PBEsol run on CdMgO2 (P3m1, #156), neutral cadmium vacancy, 36-atom supercell finished: total spin magnetic moment of the cell = 1.999 Bohr magnetons, maximum site-projected spin moment = 0.295 Bohr magnetons
PET-OMat-S (machine-learned potential) run on Sc2AlN3 (P2/m, #10), neutral scandium vacancy (site 3 of 3), 24-atom simulation cell, with respect to the elemental phases finished: formation energy = 9.45 eV
vdW-DF-cx run on SnGe4 (Cm) finished: calculated energy separation between the highest filled and lowest empty states = 0.082 eV
PET-MAD-S 1.6 (machine-learned potential) run on InAl2PAs2 (I-4m2, #119) finished: lowest q = 0 optical phonon frequency ν_opt (minus sign if imaginary) = 71.18 cm-1
rev-vdW-DF2 run on TiMoTe4 (C2/m) finished: volume = 25.9 Å3/atom
PBEsol run on HfMoN2 (P-6m2), (11-20) surface, 9.1 Å film finished: near-Fermi-level density of states (DOS, window half-width ≈ 0.2 eV) = 0.556 states/eV per atom
PBE+D3(BJ) run on In2TeSe (Cm, #8) finished: volume = 32.4 Å3/atom
PBEsol run on Mn3Sn (P63/mmc, #194), (0001)-oriented surface, 4.2 Å thick film finished: mean distance to the closest neighbouring atom = 2.521 Å, height difference between the highest and lowest nuclei in the film = 3.008 Å, minimum nearest-neighbour distance = 2.446 Å
r2SCAN run on SrAl2Si2 (P-3m1, #164) finished: unit-cell parameter a = 4.189 Å, cell length c = 7.437 Å [measured: a = 4.19, c = 7.429 Å (trigonal CaAl2Si2-type, powder XRD)]
PBE run on YCoGa5 (P4/mmm, #123), neutral native cobalt interstitial, 28-atom supercell finished: maximum atomic displacement in the host lattice = 0.296 Å
PBE run on NaLiNb2O6 (R3, #146), neutral lithium vacancy, 40-atom supercell finished: calculated widest gap in the density of states around EF = 2.996 eV, calculated energy separation between the highest filled and lowest empty states = 0.000 eV
r2SCAN run on Si5C3 (P1), neutral Si vacancy (next to 4 C), 32-atom cell finished: mean outward relaxation of the nearest neighbours around the defect = 0.419 Å, maximum atomic displacement in the host lattice = 0.883 Å
r2SCAN run on Ga4AlPAs4 (Imm2, #44), (100)-oriented surface, 4.0 Å thick film finished: E_surf = 0.63 J m⁻²
PBE+D3(BJ) run on O1-NiO2 (P-3m1), sheet, 4 layers finished: IP = 7.98 eV
r2SCAN run on disodium phosphate (Na2HPO4) (P21, #4), fluorine at the oxygen position (site 4 of 4), 1 in every 16 substituted finished: unit-cell parameter a = 5.556 Å, b-axis length = 6.896 Å, cell length c = 5.513 Å, average nearest-neighbor distance at the doped site = 1.666 Å, relative variation of the volume per atom = 5.512 %
HSE06@PBE run on SnPtS2Se2 (Pm, #6), sheet, N = 3 layers finished: calculated minimum direct band gap = 1.500 eV
PBE+D3(BJ) run on K, (0001) film, about 8 Å thick, with Na for the outermost K finished: workfunction = 2.50 eV
PBEsol run on ferroelectric LiNbO3 (R3c), neutral Nb vacancy, 40-atom cell finished: calculated widest gap in the density of states around EF = 2.088 eV, calculated energy separation between the highest filled and lowest empty states = 0.000 eV [measured: undoped LiNbO3 (R3c): band gap 4.0 eV (approximate value)]
PBE run on güggenite (MgCu2O3), (100)-oriented surface, 6.1 Å thick film (remark: doubtful) finished: magnetic moment = 0.11 μB per atom
LDA (VWN) run on Cu3Sn (P63/mmc, #194), (0001)-oriented surface, 6.5 Å thick film (remark: doubtful: it includes the strain energy of another functional's geometry) finished: E_surf = 1.41 J m⁻²
PBE run on ruthenium(IV) oxide (RuO2) (P42/mnm, #136), (100)-oriented surface, 4.5 Å thick film finished: workfunction = 5.39 eV [measured: RuO2 (P42/mnm): work function 4.8 eV]
PBEsol run on AgCuIn4 (Cmme, #67), (110)-oriented surface, 9.4 Å thick film finished: near-Fermi-level density of states (DOS, window half-width ≈ 0.2 eV) = 0.420 states/eV per atom
LDA run on SnGe (P-3m1, #164), neutral native germanium interstitial, supercell of 36 atoms, under germanium-rich conditions (remark: doubtful) finished: formation energy = 0.70 eV
PET-OMat-S (machine-learned potential) run on Mn2NiZn (P4/mmm, #123) finished: GH = 45.91 GPa, E_VRH = 123.8 GPa, elastic tensor component C11 = 160.2 GPa, elastic tensor component C12 = 125.8 GPa, elastic tensor component C13 = 127.1 GPa, elastic tensor component C33 = 143.7 GPa
r2SCAN run on lacunar spinel GaTa4Se8, (001)-oriented surface, 5.2 Å thick film finished: workfunction = 4.76 eV
SevenNet-l3i5 (machine-learned potential) run on cubic spinel cadmium indate finished: formation energy = -1.46 eV atom⁻¹
r2SCAN run on PtP2SnSe6 (C2, #5) finished: me* = 0.56 m_0
r²SCAN+D3(BJ) run on lead monoxide (PbO) (Pmn21, #31), sheet, N = 2 layers finished: IP = 4.82 eV
r2SCAN run on rutile titania, (100)-oriented surface, 6.9 Å thick film finished: IP = 8.13 eV [measured: TiO2 (P42/mnm): ionisation energy 7.67 eV (single crystal, (110) face, UPS work function plus XPS valence-band edge)]
HSE06@PBE run on Bi2Sb4Te9, neutral Te vacancy (site 8 of 9) in a sheet, 30-atom cell finished: calculated widest gap in the density of states around EF = 0.913 eV, calculated energy separation between the highest filled and lowest empty states = 0.913 eV
HSE03 run on Al3BAs4 (P-43m, #215) finished: calculated VBM–CBM gap = 1.07 eV
PBE run on Zr2CAl MAX phase (P63/mmc), (10-10) surface, 14.2 Å film finished: near-Fermi-level density of states (DOS, window half-width ≈ 0.2 eV) = 0.523 states/eV per atom